GGA-PBEsol gives hexagonal tantalum phosphide (TaP) (space group P63mc, #186) an atomic volume of 18.6 Å3/atom.
In experiments on SnO (P4/nmm), the volume is 18.13 Å³/atom (296 K, diffraction). LDA predicts that orthorhombic tin oxide (SnO) (space group Pnma, #62) (remark: doubtful: it relaxed to a cell whose proportions differ from the given one's by over 8%) has an atomic volume of 16.7 Å3/atom.
GGA-PBEsol predicts that ZrPt6Cu (space group P4/mmm) has an atomic volume of 15.1 Å3/atom.
MACE-MPA-0 (machine-learned potential) predicts that MgHf4N5 (space group I4/m) (+0.75% uniaxial strain along [001]) has an atomic volume of 11.4 Å3/atom.
EAM (force field) gives orthorhombic Fe-Pd-Ni compound Fe2PdNi5 (space group Pbam, #55) an atomic volume of 11.7 Å3/atom.
Experiment gives unstrained YNbO4 (C2/c) a volume of 12.22 Å³/atom (diffraction). r²SCAN gives fergusonite YNbO4 (space group C2/c) (-1.5% biaxial strain in the (010) plane) an atomic volume of 12.1 Å3/atom.
When Ca3SnO (Pm-3m) at ambient pressure is measured, the volume is 22.59 Å³/atom (diffraction). r2SCAN+D3(BJ) gives antiperovskite Ca3SnO (under 2 GPa pressure) an atomic volume of 21.4 Å3/atom.
GGA-PBEsol predicts that cubic Y-Tl compound Y3Tl (space group Pm-3m, #221) (-0.75% (111) biaxial strain) has an atomic volume of 27.1 Å3/atom.
In the lab, unstrained Bi2O3 (P-421c) shows a volume of 16.91 Å³/atom (diffraction). MACE-MPA-0+D3(BJ) (machine-learned potential) gives tetragonal bismuth oxide (Bi2O3) (space group P-421c, #114) (+1% uniaxial deformation along [110]) an atomic volume of 17.5 Å3/atom.
r²SCAN predicts that hexagonal Nb-Ni-Bi compound Nb6NiBi2 (space group P-62m, #189) has an atomic volume of 19.1 Å3/atom.
rev-vdW-DF2 gives monoclinic PtS2F2 (space group C2/m, #12) an atomic volume of 19.1 Å3/atom.
N12 gives tetragonal Na2SnBrI3 (space group I4mm, #107) an atomic volume of 43.3 Å3/atom.
r²SCAN gives orthorhombic Co-Ni-Cu-Al compound Co2Ni3Cu2Al7 (space group Amm2, #38) (-1% (010) biaxial strain) an atomic volume of 11.7 Å3/atom.
GGA-PBEsol predicts that tetragonal Rb2CrCl2Br2 (space group I4/mmm, #139) (collinear AFM, moments changing sign from one (110) plane to the next) has an atomic volume of 29.4 Å3/atom.
GGA-PBEsol gives LiTiRhPb (space group F-43m) an atomic volume of 15.8 Å3/atom.
PET-OMat-S (machine-learned potential) predicts that tetragonal Ti-Rh compound Ti2Rh (space group I4/mmm, #139) (under 7.5 GPa pressure) has an atomic volume of 14.8 Å3/atom.
rev-vdW-DF2 predicts that orthorhombic C2HgN2Te2 (space group Cmce, #64) has an atomic volume of 24.2 Å3/atom.
PET-OMAD-S (machine-learned potential) predicts that μ-Nb7Co6 (under 8 GPa pressure) has an atomic volume of 13.3 Å3/atom.
GGA-PBEsol gives Hg2Zn3Te5 (space group I-4m2) (-1.5% biaxial strain in the (001) plane) an atomic volume of 30.2 Å3/atom.
GGA-PBEsol gives orthorhombic Pt-Cd-In compound Pt10CdIn (space group Cmmm, #65) an atomic volume of 15.6 Å3/atom.
r²SCAN predicts that monoclinic copper zinc aluminum selenide (CuZnAlSe3) (space group Cm, #8) has an atomic volume of 22.1 Å3/atom.
HSEsol gives InGa2AlAs4 (space group P-42m) an atomic volume of 23.5 Å3/atom.
In experiments on Cs2ThCl6 (P-3m1), the volume is 33.68 Å³/atom (diffraction). r²SCAN gives Cs2ThCl6 (space group Fm-3m) an atomic volume of 35.3 Å3/atom.
r2SCAN-L predicts that ZrWMn4 (space group F-43m) has an atomic volume of 13.2 Å3/atom.
r2SCAN+rVV10 predicts that PtN2 (space group Pa-3) (-0.5% biaxial strain in the (111) plane) has an atomic volume of 9.3 Å3/atom.
PET-MAD-S 1.6 (machine-learned potential) predicts that orthorhombic B6NP5 (space group Pmm2, #25) (+1.5% (001) biaxial strain) has an atomic volume of 10.9 Å3/atom.
Experimentally, TaSe2 (P63/mmc) has a volume of 21.58 Å³/atom (diffraction). rev-vdW-DF2 gives 1T-TaSe2 an atomic volume of 21.8 Å3/atom.
r²SCAN predicts that Ca8BiPTe4Br2 (space group C222) has an atomic volume of 31.0 Å3/atom.
SOGGA11 predicts that TaCo4 (space group I4/m) (remark: doubtful: it relaxed to a cell whose proportions differ from the given one's by over 8%) has an atomic volume of 12.5 Å3/atom.
In experiments on C8H10N2O3 (Cc), the volume is 10.17 Å³/atom (223 K, diffraction). LDA gives monoclinic C8H10N2O3 (space group Cc, #9) an atomic volume of 8.4 Å3/atom.
GGA-PBEsol gives orthorhombic Ti3Sn (under 12 GPa pressure) an atomic volume of 16.0 Å3/atom.
GGA-PBEsol predicts that Rb3Cl2Br (space group P-3m1) has an atomic volume of 36.6 Å3/atom.